We ran rVV10 on a neutral W-on-Te antisite (site 3 of 6) in a sheet of WMo3Se2Te6 (24-atom cell) and found that its density of states within about 0.4 eV of the Fermi level is 0.377 states/eV per atom. When a neutral vacancy on the Ni sublattice in NiPtCo2Fe2 [P4mm, #99] (24-atom cell) is calculated with PBE, the mean outward shift of the defect site's first shell of neighbours is -0.044 Å and the largest shift of a host atom is 0.079 Å. We ran SevenNet-0 (machine-learned potential) on the IrRuO4(0 1 0) surface [Cmmm, #65] (9.5 Å film) and found that its surface energy is 1.00 J/m2. We ran PBEsol on the MgSb2(0 1 0) surface [P2_1/m, #11] (6.1 Å film) and found that its surface energy is 0.51 J/m2. Experiment gives bulk Ga2O3 (β, C2/m) a smallest direct gap of 4.9 eV (ARPES). When the monoclinic gallium(III) oxide(1 0 0) surface (6.1 Å film) is calculated with PBE, the calculated smallest direct gap is 2.087 eV. We ran r2SCAN on the stage-1 LiC6(10-10) surface (7.5 Å film) and found that its density of states within about 0.2 eV of the Fermi level is 0.284 states/eV per atom. When a neutral vacancy on the W sublattice in Al5W [P6_322, #182] (48-atom cell) is calculated with r²SCAN+rVV10, the density of states within about 0.4 eV of the Fermi level is 0.215 states/eV per atom. We ran r2SCAN on the marcasite-type chromium diantimonide(0 1 0) surface (13.8 Å film) (remark: not the ground state) and found that its work function is 4.83 eV. Experiment gives Ta (bcc, Im-3m) a mean surface energy of 2.8 J/m². When the A15 tantalum(0 0 1) surface (8.5 Å film) is calculated with PBE+rVV10L (remark: doubtful: it includes the strain energy of another functional's geometry), the surface energy is 3.02 J/m2. When Zr5C2N3 [R-3m] is calculated with r2SCAN, the density of states within about 0.4 eV of the Fermi level is 0.248 states/eV per atom. We ran rVV10 on V substituting for Zr in ZrS3 [P21/m] (under +2% of biaxial strain in the (001) plane, 25% V) and found that its net spin moment of the cell is 1 μB and its largest spin moment on one atom is 1.062 μB. When the (1 0 0) surface of HfO2 (hafnia) [P4_2/nmc, #137] (3.6 Å film) is calculated with PBEsol, the surface energy is 1.01 J/m2. We ran PBEsol on a (001)-oriented film of Sn4Au (about 10 Å thick, with Pd for the outermost Sn) and found that its mean distance to the nearest neighbour is 2.619 Å, its height between the outermost atoms is 7.061 Å and its distance from a replaced site to the nearest atom of the rest of the film is 2.522 Å. Measurements on Hg3B2O6 (R-3c) find a volume of 13.55 Å³/atom (293 K, diffraction). We ran PET-OMAD-S+D3(BJ) (machine-learned potential) on Hg3B2O6 [R-3c, #167] and found that its volume is 13.1 Å³/atom. When a neutral vacancy on the Si sublattice (next to 4 Hf, 2 Si and 3 Zr) in ordered Hf0.5Zr0.5Si [Pmn2_1, #31] (32-atom cell) is calculated with PBEsol, the mean outward shift of the defect site's first shell of neighbours is -0.023 Å and the largest shift of a host atom is 0.099 Å. When Al3InAsSb3 [Pm] is calculated with PBE0 (remark: doubtful: it includes the strain energy of another functional's geometry), the energy of mixing from Al4AsSb3 and In4AsSb3 in the Amm2 structure is 9.592 meV/atom. When a C atom occupying a N lattice site in GaN (gallium nitride) [Cmc2_1, #36] (under -1.5% of biaxial strain in the (11-20) plane, 25% C) is calculated with PBEsol, the lattice constant a is 3.244 Å, the lattice constant b is 5.430 Å, the lattice constant c is 5.108 Å, the mean distance from the doped site to its 4 nearest neighbours is 1.952 Å and the change in volume per atom is 0.864 %. We ran PBE on the PtCoGeSi(0 0 1) surface [P2_1, #4] (11.0 Å film) and found that its work function is 5.23 eV. We ran PBEsol on Bi4Pt4Sc3Y [P-43m, #215] and found that its bulk modulus is 107 GPa. We ran PBE on Ta2YLaO8 [P1, #1] and found that its mean distance from La to its 7 nearest neighbours is 2.462 Å. When the tetragonal STO(1 0 0) surface [I4/mcm, #140] (8.3 Å film) is calculated with PBE, the surface energy is 0.95 J/m2. We ran PBE on the (1 0 0) surface of Rb2S3 (rubidium trisulfide) [Cmc2_1, #36] (7.6 Å film) and found that its surface energy is 0.18 J/m2. When the ordered Sn0.2Ge0.8Se0.2Te0.8(11-20) surface [R3m, #160] (8.4 Å film) is calculated with PBE, the ionization potential is 4.61 eV. When the ordered W0.5Mo0.5N(11-20) surface [P3m1, #156] (4.4 Å film) is calculated with r2SCAN, the density of states within about 0.2 eV of the Fermi level is 0.414 states/eV per atom.